Calculated properties

Al3NiHf2 (space group P63/mmc)
functional: r2SCAN
volume: 16.1 Å^3/atom

CdHCl (space group P21/c)
functional: r2SCAN
volume: 20.9 Å^3/atom

Sr2Ru2Ga3 (space group C2/m)
functional: r2SCAN
volume: 21.5 Å^3/atom

LaOsO5 (space group C2/c)
functional: r2SCAN
volume: 15.3 Å^3/atom

Ca3In2Ga4 (space group C2/m)
functional: r2SCAN
volume: 23.8 Å^3/atom

La4SiBi2 (space group I-42d)
functional: r2SCAN+rVV10
volume: 32.3 Å^3/atom

AlGa4 (space group P4/mmm)
functional: r2SCAN
volume: 19.1 Å^3/atom

BiThLiS (space group P4/nmm)
functional: r2SCAN
volume: 25.0 Å^3/atom

IrBa6P (space group P-31m)
functional: r2SCAN+rVV10
volume: 52.7 Å^3/atom

Ga3MnSr (space group I-4m2)
functional: r2SCAN
volume: 20.7 Å^3/atom

Rb2PbSnO4 (space group Pmn21)
functional: r2SCAN
volume: 21.9 Å^3/atom

Ti4SiB (space group P4/mcc)
functional: r2SCAN
volume: 14.0 Å^3/atom

silicon phosphide (space group R3m)
functional: r2SCAN+rVV10
volume: 20.6 Å^3/atom
observed: SiP (Cmc21): volume 20.64 Å³/atom (293 K, diffraction)

AlCaNaCl6 (space group P312)
functional: r2SCAN+rVV10
volume: 24.4 Å^3/atom

Ir2TiZr (space group P4/mmm)
functional: r2SCAN
volume: 16.2 Å^3/atom

U2PtS4 (space group Fdd2)
functional: r2SCAN
volume: 21.4 Å^3/atom

SnInCu2Se4 (space group I-42m)
functional: r2SCAN+rVV10
volume: 25.1 Å^3/atom

RbNa2Fe3P4O14Cl (space group C2/c)
functional: r2SCAN+U
volume: 13.0 Å^3/atom
observed: volume 12.99 Å³/atom (293 K, diffraction)

Cu2Mg3P3O12 (space group C2/c)
functional: r2SCAN
volume: 10.9 Å^3/atom

Au3Sm10As8O10 (space group I4/m)
functional: r2SCAN
volume: 19.4 Å^3/atom

Ba2ZnNpO6 (space group Fm-3m)
functional: r2SCAN+U
volume: 14.6 Å^3/atom

Mn3CaK4F12 (space group Im-3m)
functional: r2SCAN+U
volume: 15.3 Å^3/atom

Ge2AsS2 (space group C2/m)
functional: r2SCAN+rVV10
volume: 23.6 Å^3/atom

CoZn13 (space group C2/m)
functional: r2SCAN
volume: 13.8 Å^3/atom
observed: volume 14.32 Å³/atom (diffraction)